Computed values

With PET-OMAD-S (machine-learned potential), we obtain for neutral Se on the S site in TaWSSe3 [P3m1] (24-atom supercell, elemental reference states) (remark: doubtful: it includes the strain energy of another functional's geometry) a defect formation energy of 0.31 eV.
With PW91+SOC, we obtain for the (110) surface of zinc-blende SiGe (hydrogen-terminated film, 7.9 Å thick) a calculated smallest valence-to-conduction band gap at the same k-point of 1.238 eV.
With DFT-PBE, we obtain for a Mn atom occupying a Mg lattice site in MgFeB4 [P6/mmm] (1 in every 4 substituted) a lattice parameter along the a axis of 2.994 angstrom, a unit cell dimension c of 6.460 angstrom, an average of the 12 shortest interatomic distances from the doping site of 2.418 angstrom and a per-atom volume change ΔV/V0 of -2.879 %.
Calculations on YNiSb [F-43m] with RPBE yield a mean atomic volume of 21.7 Å3/atom. When YNiSb (F-43m) is measured, the volume is 20.96 Å³/atom (diffraction).
With DFT-PBEsol, we obtain for a two-dimensional (2D) nanosheet of AlBN2 a conduction band minimum below the vacuum level of 1.54 eV.
Calculations on Sc3In2N5 [Immm] with DFT-PBE yield a transverse elastic wave velocity in the polycrystal of 4.345 km s⁻¹ and an elastic Debye temperature θD of 624.4 K.
Calculations on the (11-20) surface of Na2PdC2 [P-3m1] (4.5 Å film) with HSE06@PBE yield a calculated band gap Eg of 2.02 eV. In the lab, bulk Na2PdC2 (P-3m1) shows a smallest direct gap of 2.09 eV (powder, diffuse reflectance).
Calculations on the (11-20) surface of Ni2GaAl2 [P3m1] (8.0 Å thick film) with DFT-PBE (remark: doubtful: it includes the strain energy of another functional's geometry) yield a specific surface energy of 1.51 J m⁻².
Calculations on the (10-10) surface of NbC [P63/mmc] (5.4 Å thick film) with DFT-PBE yield a work function of 3.75 eV. In experiments on NbC (Fm-3m), the work function is 3.8 eV.
Calculations on a two-dimensional (2D) nanosheet of ZrS2 [P-3m1] (2 monolayers) with PBE+D3(BJ) yield a cleavage energy Ecl of 0.43 J m⁻².
Calculations on the (11-20) surface of Cd2ZnTe3 [P3m1] (4.6 Å thick film) with DFT (LDA) (remark: doubtful: it includes the strain energy of another functional's geometry) yield a specific surface energy of 0.37 J m⁻².
With DFT-PBE, we obtain for 3C-SiC [F-43m] a longitudinal acoustic velocity (polycrystalline average) of 12.07 km s⁻¹, a transverse elastic wave velocity in the polycrystal of 7.679 km s⁻¹ and an elastic Debye temperature θD of 1148 K. In the lab, it shows a longitudinal speed of sound of 11.2 km/s (cubic) and a Debye temperature of 1200 K (3C, quoted as acoustic-phonon Debye temperature, approximate). In the lab, SiC (phase not stated) shows a transverse speed of sound of 7700 m/s (ceramic, hot-pressed).
With DFT-PBEsol, we obtain for the (100) surface of Sr2TiSnO6 [I4/m] (5.6 Å thick film) an ionization potential (IP) of 5.52 eV.
With DFT-PBE, we obtain for NbMoCN [P3m1] an elastic constant C33 of 611.5 GPa, an elastic constant C44 of 176.6 GPa and a Poisson's ratio νH in the Hill approximation of 0.261.
Calculations on a two-dimensional (2D) nanosheet of Sn2S3Se [Cm] (layer count 1) with MS2 yield a calculated band gap Eg of 1.41 eV.
With optB86b-vdW, we obtain for a two-dimensional (2D) nanosheet of W2Se3S [Cm] (2 monolayers) a calculated smallest valence-to-conduction band gap at the same k-point of 1.307 eV.